First-principles data

When the (110) surface of BN (F-43m) (9.0 Å film) is calculated with PBE, the calculated minimum direct band gap is 2.712 eV. Experiment gives BN (hexagonal (layered), P63/mmc) a smallest direct gap of 6.42 eV (film, 300 K, photocurrent excitation spectroscopy).

When the (001) face of wulfenite (lead molybdenum oxide) (d_slab = 6.0 Å) is calculated with PBE, the calculated minimum direct band gap is 3.220 eV.

We ran PBEsol on the monoclinic VTaO₅ (001) surface (P2₁/m) (d_slab = 12.4 Å) and found that its calculated minimum direct band gap is 0.731 eV.

We ran PBE on the (100) face of orthorhombic TiSiO₄ (titanium orthosilicate) (Cmmm) (d_slab = 12.6 Å) and found that its calculated minimum direct band gap is 1.333 eV.

We ran HSE06@PBE on the rhombohedral ordered CdS₀.₅Se₀.₅ (112̄0) surface (R3m) (d_slab = 4.2 Å) and found that its calculated minimum direct band gap is 2.854 eV.

When a (110) film of ordered Sc₀.₅Al₀.₅N (~8 Å slab cut parallel to the {100} planes of the cubic parent structure) is calculated with PBEsol, the calculated minimum direct band gap is 1.234 eV.

When the alpha-lithium metagallate (112̄0) surface (d_slab = 4.4 Å) is calculated with HSE06@PBE, the calculated minimum direct band gap is 3.706 eV. In experiments on bulk LiGaO2 (Pna21), the band gap is 5.6 eV (powder, optical band gap).

When the trigonal Sn₂GeSTe₂ (112̄0) surface (P3m1) (d_slab = 8.4 Å) is calculated with r²SCAN, the calculated minimum direct band gap is 0.921 eV.

We ran HSE06@PBE on monoclinic ordered Cd₀.₅Hg₀.₅Br₂ (C2/m) and found that its calculated minimum direct band gap is 3.107 eV.

When chalcopyrite copper indium selenide (I4̄2d) is calculated with HSE06+D3(BJ) (remark: doubtful: differences from other cells or methods may come from unequal k-meshes, smearings or other settings), the calculated minimum direct band gap is 0.666 eV. Measurements on it find a band gap of 1.01 eV (chalcopyrite, 300 K).

When a sheet of monoclinic Sn₂ZrHfS₈ (Pm) (1-layer) is calculated with MS2, the calculated minimum direct band gap is 1.851 eV.

When monoclinic ordered In₀.₄Ga₀.₆As (C2) is calculated with HSE06@PBE, the calculated minimum direct band gap is 0.726 eV. Experiment gives In0.4Ga0.6As (alloy, F-43m) a band gap of 0.9 eV (polycrystal, direct, n-type, extrapolated to 0 K, optical absorption).